DFT results

Zr3Sn3N8 (space group R-3m)
functional: GGA-PBEsol
ρ<sub>calc</sub>: 6.623 g/cm³
⟨d<sub>NN</sub>⟩: 2.105 angstrom
cell parameter a: 6.388 angstrom
cell length c: 15.79 angstrom
mean bond length between the Sn site and its 6 nearest neighbours: 2.198 angstrom

Pt<sub>3</sub>Mg<sub>2</sub>O<sub>8</sub> (space group P6<sub>3</sub>mc, #186)
functional: GGA-PBEsol
ρ<sub>calc</sub>: 8.596 g/cm³
⟨d<sub>NN</sub>⟩: 2.001 angstrom
cell parameter a: 6.157 angstrom
cell length c: 8.965 angstrom
mean bond length between the Pt site and its 6 nearest neighbours: 2.020 angstrom

ordered SnSe<sub>0.5</sub>Te<sub>0.5</sub> (space group P2<sub>1</sub>/m, #11)
functional: r2SCAN+rVV10
ρ<sub>calc</sub>: 6.178 g/cm³
⟨d<sub>NN</sub>⟩: 2.835 angstrom
cell parameter a: 9.321 angstrom
cell length b: 4.282 angstrom
cell length c: 12.83 angstrom
interaxial angle β in the conventional cell: 111.3 °

HfSe<sub>2</sub> (space group P6<sub>3</sub>/mmc, #194), under 2 GPa
functional: PBE+D3(BJ)
ρ<sub>calc</sub>: 8.085 g/cm³
⟨d<sub>NN</sub>⟩: 2.672 angstrom
shortest distance between hafnium and a neighbouring atom: 2.672 angstrom
measured: HfSe2 (P-3m1) at ambient pressure: density = 7.46 g/cm³

Cd2HgS2Se (space group Imm2)
functional: GGA-PBEsol
ρ<sub>calc</sub>: 6.019 g/cm³
⟨d<sub>NN</sub>⟩: 2.550 angstrom
cell parameter a: 4.199 angstrom
cell length b: 12.59 angstrom
cell length c: 5.934 angstrom
mean bond length between the Hg site and its 4 nearest neighbours: 2.598 angstrom

HfWCAl (space group R3m, #160)
functional: GGA-PBEsol
ρ<sub>calc</sub>: 11.39 g/cm³
⟨d<sub>NN</sub>⟩: 2.312 angstrom
cell parameter a: 3.107 angstrom
cell length c: 21.00 angstrom
mean bond length between the Al site and its 6 nearest neighbours: 2.910 angstrom

KAl4O6I (space group P6/mmm)
functional: GGA-PBEsol
ρ<sub>calc</sub>: 2.539 g/cm³
⟨d<sub>NN</sub>⟩: 1.999 angstrom
cell parameter a: 5.755 angstrom
cell length c: 8.436 angstrom
mean bond length between the Al site and its 3 nearest neighbours: 1.681 angstrom

ordered Nb<sub>0.5</sub>Ta<sub>0.5</sub>Co (space group P4/mmm, #123)
functional: GGA-PBE
ρ<sub>calc</sub>: 11.14 g/cm³
⟨d<sub>NN</sub>⟩: 2.659 angstrom
cell parameter a: 3.077 angstrom
cell length c: 6.169 angstrom
mean bond length between the Nb site and its 8 nearest neighbours: 2.682 angstrom

rock-salt BaTe (space group Fm-3m, #225), +3.6% [001] uniaxial strain
functional: GGA-PBEsol
ρ<sub>calc</sub>: 5.098 g/cm³
⟨d<sub>NN</sub>⟩: 3.462 angstrom
minimum first-shell coordination distance d<sub>min</sub> of Te: 3.462 angstrom
largest Te–ligand distance in the first coordination shell: 3.600 angstrom
average lateral strain: -0.360 %
measured: unstrained BaTe (Fm-3m): density = 5.13 g/cm³ (298 K)

GeBiSbS<sub>4</sub> (space group I-4m2, #119)
functional: GGA-PBEsol
ρ<sub>calc</sub>: 5.398 g/cm³
⟨d<sub>NN</sub>⟩: 2.691 angstrom
cell parameter a: 5.481 angstrom
cell length c: 10.89 angstrom
mean radius of the first coordination shell around the sulfur site: 2.735 angstrom

MgO (space group P4/mmm, #123)
functional: r2SCAN+rVV10
ρ<sub>calc</sub>: 2.188 g/cm³
⟨d<sub>NN</sub>⟩: 1.976 angstrom
cell parameter a: 2.795 angstrom
cell length c: 3.915 angstrom
mean bond length between the Mg site and its 4 nearest neighbours: 1.976 angstrom
measured: MgO (magnesia, Fm-3m): density = 3.58 g/cm³

CdPb<sub>2</sub>Se<sub>3</sub> (space group Immm, #71)
functional: GGA-PBE
ρ<sub>calc</sub>: 7.566 g/cm³
⟨d<sub>NN</sub>⟩: 2.943 angstrom
cell parameter a: 4.256 angstrom
cell length b: 6.153 angstrom
cell length c: 12.80 angstrom
mean bond length between the Cd site and its 6 nearest neighbours: 2.938 angstrom

3R-TaS<sub>2</sub>, starting from R3m structure 1
functional: PBE+D3(BJ)
ρ<sub>calc</sub>: 7.247 g/cm³
⟨d<sub>NN</sub>⟩: 2.466 angstrom
cell parameter a: 3.300 angstrom
cell length c: 17.86 angstrom
shortest distance between tantalum and a neighbouring atom: 2.465 angstrom
measured: a = 3.32, c = 17.94 Å (3-layer polytype, powder X-ray diffraction); TaS2 (phase not stated): density = 6.86 g/cm³

SnBi2Se4 (space group Cccm)
functional: GGA-PBEsol
ρ<sub>calc</sub>: 7.096 g/cm³
⟨d<sub>NN</sub>⟩: 2.911 angstrom
cell parameter a: 8.288 angstrom
cell length b: 11.61 angstrom
cell length c: 8.291 angstrom

Ti2CuAl (space group P4/mmm)
functional: GGA-PBE
ρ<sub>calc</sub>: 5.050 g/cm³
⟨d<sub>NN</sub>⟩: 2.756 angstrom
cell parameter a: 3.897 angstrom
cell length c: 4.032 angstrom
mean bond length between the Ti site and its 12 nearest neighbours: 2.788 angstrom

Cs2Pb2Cl3Br3 (space group P4mm)
functional: GGA-PBEsol
ρ<sub>calc</sub>: 4.446 g/cm³
⟨d<sub>NN</sub>⟩: 3.033 angstrom
cell parameter a: 5.744 angstrom
cell length c: 11.62 angstrom
mean bond length between the Pb site and its 6 nearest neighbours: 2.893 angstrom

GaInNSb (space group P3m1, #156)
functional: GGA-PBE
ρ<sub>calc</sub>: 6.311 g/cm³
⟨d<sub>NN</sub>⟩: 2.357 angstrom
cell parameter a: 3.452 angstrom
cell length c: 16.33 angstrom
mean bond length between the N site and its 4 nearest neighbours: 2.081 angstrom

Ca<sub>5</sub>OSe<sub>4</sub> (space group I4/mmm, #139)
functional: GGA-PBEsol
ρ<sub>calc</sub>: 3.786 g/cm³
⟨d<sub>NN</sub>⟩: 2.676 angstrom
cell parameter a: 4.072 angstrom
cell length c: 28.16 angstrom
mean bond length between the Se site and its 6 nearest neighbours: 2.905 angstrom

RuSi<sub>2</sub> (space group P6/mmm, #191)
functional: GGA-PBE
ρ<sub>calc</sub>: 6.455 g/cm³
⟨d<sub>NN</sub>⟩: 2.502 angstrom
cell parameter a: 4.132 angstrom
cell length c: 2.736 angstrom
shortest distance between ruthenium and a neighbouring atom: 2.736 angstrom

wurtzite GaP, under 1.5 GPa
functional: r2SCAN+rVV10
ρ<sub>calc</sub>: 4.234 g/cm³
⟨d<sub>NN</sub>⟩: 2.338 angstrom
shortest distance between gallium and a neighbouring atom: 2.338 angstrom
measured: GaP (F-43m) at ambient pressure: density = 4.13 g/cm³ (theoretical density)

YGaAl2N4 (space group P2/m)
functional: GGA-PBEsol
ρ<sub>calc</sub>: 5.497 g/cm³
⟨d<sub>NN</sub>⟩: 2.089 angstrom
cell parameter a: 5.227 angstrom
cell length b: 3.086 angstrom
cell length c: 5.307 angstrom
interaxial angle β in the conventional cell: 108.6 °

AgKH<sub>2</sub>O<sub>2</sub> (space group Amm2, #38)
functional: GGA-PBE
ρ<sub>calc</sub>: 3.656 g/cm³
⟨d<sub>NN</sub>⟩: 1.517 angstrom
cell parameter a: 3.570 angstrom
cell length b: 3.598 angstrom
cell length c: 12.80 angstrom
mean radius of the first coordination shell around the silver site: 2.506 angstrom

PbGaFe<sub>2</sub>Pr (space group I4mm, #107)
functional: DFT-LDA
remark: not the ground state
ρ<sub>calc</sub>: 9.512 g/cm³
⟨d<sub>NN</sub>⟩: 2.548 angstrom
cell parameter a: 3.975 angstrom
cell length c: 11.70 angstrom
mean bond length between the Pb site and its 4 nearest neighbours: 2.600 angstrom

Mo<sub>3</sub>SnS<sub>8</sub> (space group P-6m2, #187)
functional: PBE+D3(BJ)
ρ<sub>calc</sub>: 5.004 g/cm³
⟨d<sub>NN</sub>⟩: 2.447 angstrom
cell parameter a: 3.258 angstrom
cell length c: 23.93 angstrom
mean bond length between the Sn site and its 6 nearest neighbours: 2.512 angstrom